DFT results

crystal  symmetry  case  theory  remark  V/N [Å3/atom]  expt.
HfSeH2  I4mm  -  PBEsol  -  12.5  -
HfPtSi  No. 62  -  LDA  -  15.5  volume 15.91 Å³/atom (diffraction)
K5NCl2  No. 166  -  vdW-DF3-opt2  -  29.4  -
Mg2Ga  No. 194  -  TM  -  19.8  Mg2Ga (P-62c): volume 20.15 Å³/atom (diffraction)
Mg2Cd3Se5  R-3m  -  PET-OMAD-S (machine-learned potential)  -  21.6  -
In4Ga2P3As3  No. 156  at a pressure of 2 GPa  HSE06  -  24.5  -
MgSn2  C2/m  -  r²SCAN+D3(BJ)-ATM  -  24.7  -
Al4P3As  No. 25  -  PBEsol  -  21.0  -
InSe  No. 139  -  MACE-MPA-0 (machine-learned potential)  -  33.2  -
Ni5GaAs  P4/mmm  -  LAK  -  12.5  -
Ca2YZn3  No. 123  -  PBEsol  -  22.9  -
Ag2CdGeTe4  No. 82  -  MS-PBEl  -  32.2  -
Se2S  No. 5  -  r²SCAN+D4  -  26.7  -
In3GaBi4  No. 115  -  r²SCAN+SOC  -  37.4  -
BaSrPdAg  Amm2  +2% biaxial strain in the (001) plane  r²SCAN+SOC  -  31.9  -
Ti4InGa  No. 12  -  r²SCAN  doubtful: it relaxed to a cell whose proportions differ from the given one's by over 8%  17.3  -
Ba3Sc2ZrO9  No. 164  -  HSEsol+SOC  -  14.3  -
MgLa4Ga  No. 123  -  AM05  -  29.8  -
TaSi5C6  P3m1  -  PET-OMat-S (machine-learned potential)  -  11.1  -
GeSb2Te4  R3m  -2% biaxial strain in the (0001) plane  rVV10  -  32.5  -
TaVGe2Si2  Amm2  -  PBEsol  -  14.4  -
FeGa2Te4  P-42m  -2.4% uniaxial strain along [001]  PET-OMat-S (machine-learned potential)  not the ground state  30.9  -
Ta4Au  No. 69  (010) plane strained biaxially by -3%  PBEsol  -  17.0  -
Li2GaBO4  No. 82  -  PBEsol  -  8.9  -